In8P5As2Sb [Amm2], neutral Sb-on-In antisite (site 2 of 4), 32-atom cell by r²SCAN -> mean outward shift of the defect site's first shell of neighbours 0.087 Å, largest shift of a host atom 0.146 Å
CuIrS₂ [P2₁/m, monoclinic] by GGA-PBEsol -> shortest distance between two atoms 2.146 Å
Hf₂Nb₂CN₂ [Imm2, orthorhombic] by PET-OMat-S (machine-learned potential) -> volume 13.0 Å³/atom
TaPt₂Ni(100) [Pmmn, orthorhombic], 11.0 Å slab by HSEsol+SOC (remark: doubtful: it includes the strain energy of another functional's geometry) -> surface energy 2.45 J/m2
delta′-Ti₂N [I4₁/amd, tetragonal], substitutional La on the Ti site (LaTi), substituted fraction x = 1/20 by HSE -> substitution energy 3.74 eV
Ti4Mo3Al9 [P4/mmm] by GGA-PBEsol -> density of states within about 0.4 eV of the Fermi level 0.651 states/eV per atom
Ag₂CrO₂(101̄0) [P3̄m1, trigonal], 7.6 Å slab by r²SCAN -> magnetic moment 0.55 μB/atom
MnNi₃S₄ [P4̄3m, cubic], substitutional Se on the S site (SeS), substituted fraction x = 1/16 by r²SCAN -> density of states within about 0.4 eV of the Fermi level 0.562 states/eV per atom
perovskite YTiO3 [Pnma] by r²SCAN (remark: doubtful: differences from other cells or methods may come from unequal k-meshes, smearings or other settings) -> largest spin moment on one atom 0.713 μB [experiment: ordered moment 0.753 μB (for Ti, the component along the 7.6 Å axis, at 2 K, by neutron diffraction, on a powder)]
Nb₂O₃ [C2/c, monoclinic] by PBEsol+DMFT -> largest lasting moment of a d shell in the paramagnet 0.051 μB, largest instantaneous moment of a d shell 1.507 μB, mass enhancement of the quasiparticles 1.099
Sr₄Mg₂In₆Al₇Cd [C2, monoclinic], dopants on nearby sites by GGA-PBEsol -> density of states within about 0.4 eV of the Fermi level 0.291 states/eV per atom
Mg₃Pd₅AuZn₃ [Imm2, orthorhombic] by optB88-vdW (remark: doubtful: it includes the strain energy of another functional's geometry) -> formation energy -0.55 eV/atom